First-principles data

HfTaSi4 (Pmma) by SevenNet-0 (machine-learned potential) => volume 15.8 Å³/atom
Zn2SnSiO6 (R3) by rigid-ion Morse (force field) (remark: without LO-TO splitting) => highest zone-center phonon 835 cm-1
In4As3P (P-43m) by DFT (r2SCAN) => formation energy -0.38 eV/atom
silver copper chloride (AgCuCl2) (P3m1), biaxially strained by +3.6% in the (0001) plane, cell otherwise fixed by DFT (PBE) => lowest optical phonon at the zone centre (negative if imaginary) -35.15 cm⁻¹
cadmium zinc oxide (CdZnO2) (Cm) by DFT (PBE) => shortest distance from O to its first shell of neighbours 2.005 Å, longest distance from O to its first shell of neighbours 2.261 Å
B1 PbTe, uniaxially strained by +2.4% along [001], zero transverse strain by GW (G0W0 from PBE) => theoretical band gap 1.07 eV [measured: unstrained PbTe (rock-salt, Fm-3m): band gap = 0.3 eV]
tantalum oxide (Ta2O5) (I4/mmm), pressure: 5 GPa by DFT (PBEsol) => volume 18.1 Å³/atom [measured: Ta2O5 (Pmmm) at ambient pressure: volume = 12.73 Å³/atom (diffraction)]
hafnium zirconium titanium nitride (Hf2ZrTiN4) (Cm), (010)-plane biaxial strain: -3% by DFT (PBEsol) => lattice constant a 10.10 Å, lattice constant b 3.216 Å, lattice constant c 5.298 Å, density 10.83 g/cm³, mean distance to the nearest neighbour 2.135 Å, shortest distance from Hf to its first shell of neighbours 2.140 Å
A15 Mo3Si (Pm-3n) by DFT (PBEsol) => formation energy -0.38 eV/atom [measured: formation enthalpy = -117 kJ/mol (298 K)]
Fe3Ni4Hg intermetallic (Pmmm), (001)-plane biaxial strain: -0.8% by PET-OMat-S (machine-learned potential) => volume 12.3 Å³/atom
Tl2ClBr (Imma) by PET-OMAD-S (machine-learned potential) => bulk modulus 21 GPa
antiperovskite Sc3InN by PET-OMat-S (machine-learned potential) => volume 17.9 Å³/atom [measured: volume = 17.60 Å³/atom (diffraction)]
Li8TiO6 (P63cm) by DFT (LDA) => lattice constant a 5.427 Å, lattice constant c 10.54 Å, density 2.464 g/cm³, mean distance to the nearest neighbour 1.869 Å
tantalum zirconium niobium oxide (TaZr2NbO8) (P-4m2) by DFT (PBEsol) (remark: doubtful) => density of states within about 0.4 eV of the Fermi level 0.523 states/eV per atom
tantalum molybdenum oxide (TaMoO4) (P21/c) by DFT (PBE) => density 8.595 g/cm³, mean distance to the nearest neighbour 2.027 Å, lattice constant a 5.114 Å, lattice constant b 5.074 Å, lattice constant c 5.079 Å, β of the conventional cell 91.94 °
MgCd2Te3 (P3m1) by DFT (PBEsol) => hole mass (harmonic mean over directions) 0.240 m_e
SnMoS3Se (P3m1) by rVV10 => volume 22.0 Å³/atom
full-Heusler TiCo2Sn by DFT (PBEsol) (remark: doubtful) => density of states within about 0.2 eV of the Fermi level 0.346 states/eV per atom, spin polarisation near the Fermi level 59.33 %
sodium lithium sulfide (Na3LiS4) (P-6m2), uniaxial [0001] strain of -1% by PET-MAD-S 1.6 (machine-learned potential) => energy relative to the unstrained cell 0.321 meV/atom, uniaxial stress, positive in tension -0.524 GPa
indium aluminum nitride (In5Al3N8) (P3m1) by HSE06@PBE => theoretical band gap 1.53 eV
copper indium gallium oxide (Cu2InGaO4) (P-3m1), pressure: 6 GPa by DFT (PBEsol) => electron effective mass 0.48 m_e
SnGeSi2O8 (C2), (100)-plane biaxial strain: +1.2% by DFT (LDA) (remark: doubtful: it relaxed to a cell whose proportions differ from the given one's by over 8%) => hole mass (harmonic mean over directions) 2.847 m_e, energy relative to the unstrained cell 0.422 meV/atom, mean in-plane stress, positive in tension 0.422 GPa
Mn3Al intermetallic (Fm-3m) by DFT (PBE) (remark: not the ground state) => elastic Debye temperature 530.7 K
CSi2 (P-3m1), uniaxial [11-20] strain of -0.75% by GFN1-xTB (tight binding) (remark: doubtful: it relaxed to a cell whose proportions differ from the given one's by over 8%) => density of states within about 0.2 eV of the Fermi level 0.167 states/eV per atom, energy relative to the unstrained cell 0.532 meV/atom, uniaxial stress, positive in tension -1.351 GPa